Simulation summary

[HSE06] ZnSe (R3m), -2% biaxial strain in the (0001) plane (remark: without LO-TO splitting): highest zone-center phonon = 243 cm⁻¹; vs measured: unstrained ZnSe (zinc blende, F-43m): highest zone-centre phonon = 205 cm⁻¹ (powder, 300 K, Raman scattering)